1. TaSiC2 (space group P63mc, no. 186): optB88-vdW theoretical band gap 0.0 eV
2. Al3P2As (space group P3m1, no. 156): DFT (PBEsol) density 2.836 g/cm³, mean distance to the nearest neighbour 2.382 Å, lattice constant a 3.917 Å, lattice constant c 9.598 Å, mean distance from the Al site to its 4 nearest neighbours 2.399 Å
3. ordered Hf0.25Zr0.75O2 (space group I-42m, no. 121): HSE06@PBE theoretical smallest direct gap 6.177 eV
4. ZnNi2La (space group P63/mmc, no. 194), (0001) plane strained biaxially by +2.4%, remaining dimensions unchanged: MACE-MPA-0 (machine-learned potential) energy relative to the unstrained cell 11.18 meV/atom, mean in-plane stress, positive in tension 4.208 GPa
5. Ag2Mn2B2O7 (space group P-31c): PBE+U volume 13 Å³/atom
6. LuHfNO2 (space group Pmma): DFT (PBEsol) volume 13 Å³/atom
7. ordered Si0.5Ge0.25Sn0.25 (space group P3m1, no. 156), (0001) in-plane biaxial strain of +3%: DFT (PBE) energy relative to the unstrained cell 19.30 meV/atom, mean in-plane stress, positive in tension 3.957 GPa
8. ordered Ga0.5Al0.5N (space group P3m1, no. 156), -0.5% axial strain in the [1-100] direction: LAK volume 11 Å³/atom
9. MgSb2 (space group P21/m, no. 11): r2SCAN meta-GGA (remark: doubtful: it includes the strain energy of another functional's geometry) energy of formation -0.1 eV/atom
10. GaIn2ScO6 (space group R3, no. 146), (0001) in-plane biaxial strain of -3%: DFT (PBE) volume 12 Å³/atom
11. CaF2 (calcium fluoride) (space group P42/mnm, no. 136), external pressure of 2.5 GPa: PET-OMat-S (machine-learned potential) volume 16 Å³/atom; vs lab value: CaF2 (Fm-3m) at ambient pressure: volume = 13.59 Å³/atom (298 K, diffraction)
12. ordered Cu2Sb0.25As0.75 (space group Amm2, no. 38), (010) in-plane biaxial strain of -0.5%: r2SCAN meta-GGA lattice constant a 3.802 Å, lattice constant b 7.737 Å, lattice constant c 11.81 Å, density 8.169 g/cm³, mean distance to the nearest neighbour 2.480 Å, shortest distance from Cu to its first shell of neighbours 2.446 Å